crystal & space group & case & theory & mean atomic volume [A^3/atom] & expt. \\
\hline
Mn2CoPdGe2 & P-6m2 & - & MACE-MPA-0 (machine-learned potential) & 14 & - \\
hexagonal CrLaGe3 & P63/mmc & -3% (10-10) biaxial strain & PET-OMat-S (machine-learned potential) & 18 & unstrained CrLaGe3 (P63/mmc): volume = 19.20 Å³/atom (295 K, diffraction) \\